Calculated properties

PBE gives NbMo in Cmmm a DOS within ~0.2 eV of EF of 0.631 states/eV per atom and an average vF of 7.460 10⁵ m/s. rSCAN gives V2SSe2 in P-3m1, No. 164 (1 GPa) (remark: doubtful) a DOS within ~0.2 eV of EF of 0.525 states/eV per atom and a spin polarization ratio near the Fermi energy of 100 %. r2SCAN predicts that PtAg in P-6m2 (+2.25% uniaxial strain along [0001]) has a DOS within ~0.2 eV of EF of 0.376 states/eV per atom, an average vF of 9.282 10⁵ m/s, an E_strained − E_unstrained of 4.817 meV per atom and a uniaxial normal stress (compression negative) of 4.421 GPa. r2SCAN predicts that BaHfGe2Cl in Cc has a DOS within ~0.2 eV of EF of 0.346 states/eV per atom. vdW-DF2 predicts that PdNi in P-3m1 has a DOS within ~0.2 eV of EF of 1.928 states/eV per atom, an average vF of 1.946 10⁵ m/s, a spin polarization ratio near the Fermi energy of -76.42 % and a highest spin moment of any atom of 0.782 Bohr magnetons. r2SCAN predicts that MgCNi3 in Pm-3m, No. 221 (6 GPa) has a DOS within ~0.2 eV of EF of 0.828 states/eV per atom. r2SCAN+rVV10 gives GeVCSn in R3m, No. 160 a DOS within ~0.2 eV of EF of 0.502 states/eV per atom and an average vF of 5.897 10⁵ m/s. optB88-vdW gives Ta3W2N5 in Amm2, No. 38 (in the Ta3Nb2N5 lattice) a DOS within ~0.2 eV of EF of 0.380 states/eV per atom. r2SCAN+D3(BJ) predicts that SnSeTe in P-3m1, No. 164 (in the WSeTe lattice) has a DOS within ~0.2 eV of EF of 0.527 states/eV per atom. PBEsol gives LiHfAu2 in Fm-3m, No. 225 (2 GPa) a DOS within ~0.2 eV of EF of 0.541 states/eV per atom and an average vF of 6.398 10⁵ m/s. LDA gives PtNi3Ge2Si2 in Pm a DOS within ~0.2 eV of EF of 0.287 states/eV per atom. rev-vdW-DF2 gives PbGe2C in P3m1 (at 2 GPa) a DOS within ~0.2 eV of EF of 0.489 states/eV per atom. r2SCAN+rVV10 predicts that CuO in P42/mmc, No. 131 has a DOS within ~0.2 eV of EF of 0.553 states/eV per atom and an average vF of 2.969 10⁵ m/s. WC gives MnFePtNi5 in P4/mmm, No. 123 a DOS within ~0.2 eV of EF of 0.715 states/eV per atom, a spin polarization ratio near the Fermi energy of -33.15 % and a highest spin moment of any atom of 3.234 Bohr magnetons. As measured, ZrC (Fm-3m) has a shear modulus of 172 GPa (single crystal, 298 K, carbon-deficient, C/Zr 0.94-0.89), a Young's modulus of 400 GPa (298 K), a C11 of 470 GPa (roughly, at room temperature, from phonon dispersion curves) and a C12 of 98.7 GPa (cubic, single crystal, 298 K). PBE predicts that rocksalt ZrC has a DOS within ~0.2 eV of EF of 0.150 states/eV per atom, an average vF of 5.603 10⁵ m/s, a G_VRH of 161.7 GPa, a Hill-averaged Young's modulus of 391.2 GPa, an elastic tensor component C11 of 459.8 GPa and an elastic tensor component C12 of 106.5 GPa. WC gives HfWSi in P3m1, No. 156 a DOS within ~0.2 eV of EF of 0.484 states/eV per atom and an average vF of 3.488 10⁵ m/s. PBE gives AgSn2 in Fm-3m, No. 225 (remark: doubtful) a DOS within ~0.2 eV of EF of 0.531 states/eV per atom and an average vF of 10.24 10⁵ m/s. optB88-vdW predicts that T′-La2CuO4 (sheared by +2.25% between the [100] and [001] axes) (remark: doubtful) has a DOS within ~0.2 eV of EF of 0.167 states/eV per atom. GFN1-xTB (tight binding) predicts that CSi7 in P-43m, No. 215 has a DOS within ~0.2 eV of EF of 0.141 states/eV per atom. PBEsol gives KNbF3 in Pm-3m, No. 221 (12 GPa) a DOS within ~0.2 eV of EF of 0.982 states/eV per atom. LDA predicts that Pd2MnPt3Ni2 in Cmmm, No. 65 (in the Fe2MnPt3Ni2 lattice) has a DOS within ~0.2 eV of EF of 1.384 states/eV per atom, a spin polarization ratio near the Fermi energy of -9.53 % and a highest spin moment of any atom of 3.117 Bohr magnetons. optB88-vdW gives Hg3PAs in P-6m2, No. 187 a DOS within ~0.2 eV of EF of 0.335 states/eV per atom. PBE predicts that WHfO4 in Cmmm, No. 65 has a DOS within ~0.2 eV of EF of 0.747 states/eV per atom. PBE predicts that HfMo3N4 in P2/m, No. 10 has a DOS within ~0.2 eV of EF of 0.453 states/eV per atom. r2SCAN predicts that CsInMoS4 in F-43m (on the lattice of CsLiMoS4) has a DOS within ~0.2 eV of EF of 0.788 states/eV per atom. PBEsol gives Ag3Cu3Sn2 in Amm2 a DOS within ~0.2 eV of EF of 0.265 states/eV per atom. r2SCAN gives ZrTaC2 in P4/mmm, No. 123 a DOS within ~0.2 eV of EF of 0.269 states/eV per atom, an average vF of 8.059 10⁵ m/s, a G_VRH of 205.0 GPa, a Hill-averaged Young's modulus of 495.1 GPa, an elastic tensor component C11 of 542.2 GPa and an elastic tensor component C12 of 177.6 GPa. LDA predicts that CoB in Pnma, No. 62 (remark: doubtful) has a DOS within ~0.2 eV of EF of 0.159 states/eV per atom. PBEsol gives a two-dimensional (2D) nanosheet of AuGaSSe a DOS within ~0.2 eV of EF of 0.629 states/eV per atom. PBE predicts that MgNiH2 in P4/mmm (+3% biaxial strain in the (001) plane, other dimensions held) has a DOS within ~0.2 eV of EF of 0.186 states/eV per atom, an average vF of 7.445 10⁵ m/s and a mean biaxial stress (tension positive) of 7.484 GPa. GFN1-xTB (tight binding) predicts that SiC in R3m, No. 160 (6 GPa) has a DOS within ~0.2 eV of EF of 0.146 states/eV per atom. optB86b-vdW predicts that Ti2O3 in R-3c, No. 167 (in the Fe2O3 lattice) (remark: doubtful) has a DOS within ~0.2 eV of EF of 0.319 states/eV per atom.